Simulation summary

TiMoS5 in Pmn21 (pressurized to 3 GPa) was studied in PET-MAD-S 1.6 (machine-learned potential), where its cell volume per atom equals 20.9 Å3/atom.
Measurements on unstrained Li2O (Fm-3m) find a volume of 8.22 Å³/atom (diffraction). α-Li2O ((111) plane strained biaxially by -1%) was studied in LAK, where its cell volume per atom equals 7.8 Å3/atom.
ZrSnTe4 in I-4 was studied in PBEsol, where its cell volume per atom equals 35.7 Å3/atom.
ReRu9 in P-6m2 was studied in PBEsol, where its cell volume per atom equals 13.6 Å3/atom.
Within rev-vdW-DF2, Ge2SbScO5 in P3m1 is found to have a cell volume per atom of 14.8 Å3/atom.
Within r²SCAN, SrCaO2 in R-3m (uniaxial strain ε = +1.2% along [0001]) is found to have a cell volume per atom of 15.5 Å3/atom.
Within revPBE, Al2NP in R3m ((0001) plane strained biaxially by -0.75%) is found to have a cell volume per atom of 15.4 Å3/atom.
GeAs2S2Te2 in Imm2 was studied in PBE, where its cell volume per atom equals 27.4 Å3/atom.
Within PBEsol, Pb3S2Se in I4/mmm is found to have a cell volume per atom of 26.6 Å3/atom.
Measurements on unstrained Te (P3121) find a volume of 33.99 Å³/atom (diffraction). trigonal Te ((0001) plane strained biaxially by -2%) was studied in r²SCAN+D4, where its cell volume per atom equals 33.7 Å3/atom.
ZrTiN2 in R-3m (at 5 GPa) was studied in PET-OMat-S (machine-learned potential), where its cell volume per atom equals 10.7 Å3/atom.
Within EAM (force field), Co2AgCu in P2/m ((001) plane strained biaxially by +2.25%) is found to have a cell volume per atom of 13.4 Å3/atom.
Measurements on GeSe (Pnma) find a volume of 22.57 Å³/atom (diffraction). Within r²SCAN, rock-salt GeSe is found to have a cell volume per atom of 22.0 Å3/atom.
NbRuNiSi2 in I-4m2 was studied in PET-OMat-S (machine-learned potential), where its cell volume per atom equals 14.1 Å3/atom.
Cd2SSe in Amm2 was studied in rVV10, where its cell volume per atom equals 24.3 Å3/atom.
In experiments on SrF2 (Fm-3m), the volume is 16.26 Å³/atom (diffraction). Within PBE, cubic SrF2 in Fm-3m is found to have a cell volume per atom of 16.7 Å3/atom.
WNbSiGe in Pmm2 was studied in MS2, where its cell volume per atom equals 15.7 Å3/atom.
Within PBE, In2AlP2Sb in Imm2 ((100) plane strained biaxially by +1.5%) is found to have a cell volume per atom of 28.0 Å3/atom.
Gd2GaAlO6 in C2/m was studied in MACE-MPA-0 (machine-learned potential), where its cell volume per atom equals 12.0 Å3/atom.
Measurements on Nb3Si (Pm-3m) at ambient pressure find a volume of 18.79 Å³/atom (diffraction). A15 Nb3Si in Pm-3n (pressurized to 6 GPa) was studied in r²SCAN, where its cell volume per atom equals 16.0 Å3/atom.
As measured, Zr (P63/mmc) at ambient pressure has a volume of 23.28 Å³/atom (diffraction). Within LDA, α-Zr in P63/mmc (pressurized to 2 GPa) is found to have a cell volume per atom of 21.4 Å3/atom.
Janus SnSSe in P3m1 (+1.6% biaxial strain in the (0001) plane) was studied in PBE+D3(BJ), where its cell volume per atom equals 24.4 Å3/atom.
As measured, Pt (Fm-3m) has a volume of 15.08 Å³/atom (diffraction). Pt in Im-3m was studied in r²SCAN, where its cell volume per atom equals 15.5 Å3/atom.
Within MACE-MPA-0 (machine-learned potential), Ag2TaNbO6 in R3 is found to have a cell volume per atom of 12.7 Å3/atom.
Measurements on LaB6 (Pm-3m) at ambient pressure find a volume of 10.26 Å³/atom (diffraction). Within WC, LaB6 in Pm-3m (pressurized to 2 GPa) is found to have a cell volume per atom of 10.0 Å3/atom.
Within PET-OMat-S (machine-learned potential), GaSb in P4/mmm is found to have a cell volume per atom of 26.3 Å3/atom.
Experimentally, Ge (Fd-3m) has a volume of 22.63 Å³/atom (diffraction). diamond-cubic Ge in Fd-3m was studied in PBE, where its cell volume per atom equals 24.0 Å3/atom.
GeSi5N8 in Pm ((100) plane strained biaxially by -1.5%) was studied in MACE-MPA-0 (machine-learned potential), where its cell volume per atom equals 10.7 Å3/atom.
HfMoZrNbO8 in P2 was studied in PBEsol, where its cell volume per atom equals 13.4 Å3/atom.
Within PBE, SrPb2Zr3O9 in Amm2 is found to have a cell volume per atom of 15.0 Å3/atom.
Experiment gives unstrained NaMnAs (P4/nmm) a volume of 20.87 Å³/atom (diffraction). Within MACE-MPA-0+D3(BJ) (machine-learned potential), NaMnAs in P4/nmm ((110) plane strained biaxially by +2.4%) is found to have a cell volume per atom of 18.6 Å3/atom.
In experiments on unstrained ZrO2 (P42/nmc), the volume is 11.13 Å³/atom (diffraction). ZrO2 in P42/nmc (uniaxial strain ε = -2.4% along [001]) was studied in MACE-MPA-0 (machine-learned potential), where its cell volume per atom equals 11.6 Å3/atom.